- hexagonal Cu₃Sn (P6₃/mmc): r²SCAN calculated band gap 0.00 eV; vs expt.: Cu3Sn (phase not stated): band gap 0 eV (a metal, no gap)
- monoclinic Ba₈GeW₁₆O₅₁(TeO₃)₇ (Cm): HSE calculated band gap 4.05 eV
- cubic Al₈Sb₇P (F4̄3m): HSE calculated band gap 1.25 eV
- monoclinic LuCu₄Rh₃(SO₄)₈ (C2/m): HSE calculated band gap 1.85 eV
- rhombohedral Y₂PtSe (R3̄m): HSE calculated band gap 0.00 eV
- orthorhombic Mn₆Rh₅Ga (Cmmm): r²SCAN calculated band gap 0.00 eV
- monoclinic YNb₃O₉ (C2/c): HSE calculated band gap 5.42 eV
- cubic HgCd₃S₄ (P4̄3m): HSE06 with spin-orbit coupling calculated band gap 1.65 eV
- tetragonal HfCu₆Si₂ (P4/mmm): r2SCANh calculated band gap 0.00 eV
- cubic NiSi₂₆C₂₇ (F4̄3m): HSE calculated band gap 0.00 eV
- ZrCuSiAs-type LaZnAsO: HSE calculated band gap 1.32 eV; vs expt.: band gap 1.5 eV (tetragonal ZrCuSiAs-type, quoted from earlier work)
- CrB-type ScGa: HSE calculated band gap 0.00 eV
- monoclinic CrGe₈As₇Te₂₀ (Cm): r2SCAN+rVV10 calculated band gap 0.32 eV
- tetragonal BaLaCuO₂(BO₃) (P4bm): r²SCAN calculated band gap 0.54 eV
- orthorhombic Ca₃SnSe₄ (Pmmm), start: r²SCAN: GW (G0W0@r2SCAN) calculated band gap 1.91 eV
- orthorhombic Fr₃As₂Cl₉ (Pnma): HSE calculated band gap 3.33 eV
- orthorhombic Ho₃Cu₂Ga₃ (Cmcm): r²SCAN (remark: 4f levels left out) calculated band gap 0.00 eV
- rhombohedral Zr₅C₃N₂ (R3̄m): r2SCAN+rVV10 calculated band gap 0.00 eV
- cubic KAuBr₃ (Pm3̄m): r²SCAN calculated band gap 0.00 eV
- Ag2Mo2O7 (P-1): HSE calculated band gap 3.07 eV; vs expt.: band gap 2.63 eV (diffuse reflectance)
- delta-HfN, without spin polarization: r2SCAN+rVV10 calculated band gap 0.00 eV; vs expt.: HfN (Fm-3m): band gap 0 eV (a metal, no gap)
- Tl2(SeO3)3 (P21/c): HSE calculated band gap 3.67 eV
- orthorhombic K₂MoF₅ (P2₁2₁2₁): r2SCAN+U calculated band gap 4.57 eV
- LaAuO3 (Pbcm): HSE calculated band gap 3.51 eV